First-principles data

LDA+SOC run on WAl5 (space group P6322), Co substituting for W, 25% Co finished: DOS within ~0.4 eV of EF = 0.328 states/eV per atom
rVV10 run on Pt3Te8 (space group R-3) finished: DOS within ~0.4 eV of EF = 0.485 states/eV per atom
vdW-DF2 run on hcp Co (space group P63/mmc) finished: DOS within ~0.4 eV of EF = 1.137 states/eV per atom, spin polarisation near the Fermi level = -31.07 %, highest spin magnetic moment among all atomic sites = 1.542 μB; vs measured: ordered moment = 1.71 μB (powder, for Co)
MS1 run on MgTiCu4 (space group P4/mmm, No. 123) finished: DOS within ~0.4 eV of EF = 0.463 states/eV per atom, spin polarisation near the Fermi level = 15.61 %, highest spin magnetic moment among all atomic sites = 0.438 μB
r2SCAN+rVV10 run on Ti3FeIr2 (space group P4/mmm, No. 123) (remark: doubtful: a missing or small moment may come from starting with too little spin, or none) finished: DOS within ~0.4 eV of EF = 0.714 states/eV per atom
HSE06 run on Y3PbC (space group Pm-3m) finished: DOS within ~0.4 eV of EF = 0.388 states/eV per atom
r²SCAN run on Rh3Ni (space group Pm-3m, No. 221), Zn atom occupying a Ni lattice site (Zn_Ni), 1/8 substitution finished: DOS within ~0.4 eV of EF = 1.107 states/eV per atom, spin polarisation near the Fermi level = -24.67 %, highest spin magnetic moment among all atomic sites = 1.021 μB
HSE06 run on rock-salt InP, Ir atom occupying an In lattice site (Ir_In), 25% Ir doping finished: DOS within ~0.4 eV of EF = 0.254 states/eV per atom
HSEsol run on La6SbBi5 (space group C2/m, No. 12) finished: DOS within ~0.4 eV of EF = 0.116 states/eV per atom
v2-sregTM run on FeAlGe (space group I4mm, No. 107), neutral Al antisite on the Ge site (Al_Ge), simulation box of 27 atoms finished: DOS within ~0.4 eV of EF = 0.172 states/eV per atom, spin polarisation near the Fermi level = 88.02 %, net μ_spin per cell = 8.016 μB, highest spin magnetic moment among all atomic sites = 1.083 μB
HSE03+SOC run on SrPtZn (space group Pnma) finished: DOS within ~0.4 eV of EF = 0.307 states/eV per atom
PBEsol+SOC run on CoAl11 (space group P-3m1, No. 164), neutral Al antisite on the Co site (Al_Co), simulation box of 48 atoms finished: DOS within ~0.4 eV of EF = 0.445 states/eV per atom, highest spin magnetic moment among all atomic sites = 0.291 μB, maximum absolute site-resolved orbital moment m_orb = 0.012 μB
r²SCAN run on HfFe6Ga6 (space group Immm, No. 71) finished: DOS within ~0.4 eV of EF = 0.458 states/eV per atom, spin polarisation near the Fermi level = 1.37 %, highest spin magnetic moment among all atomic sites = 2.548 μB
r²SCAN run on BaCuGa3 (space group I4mm, No. 107), neutral O interstitial defect (O_i), simulation box of 25 atoms finished: DOS within ~0.4 eV of EF = 0.397 states/eV per atom
HSE06 run on La6Bi2AsTe3 (space group P-1) finished: DOS within ~0.4 eV of EF = 0.344 states/eV per atom
PBEsol run on Fe5Co6Ga (space group Immm, No. 71), neutral Fe vacancy defect (v_Fe) (site 1 of 3), simulation box of 24 atoms finished: DOS within ~0.4 eV of EF = 0.650 states/eV per atom, spin polarisation near the Fermi level = -30.10 %, net μ_spin per cell = 41.45 μB, highest spin magnetic moment among all atomic sites = 2.732 μB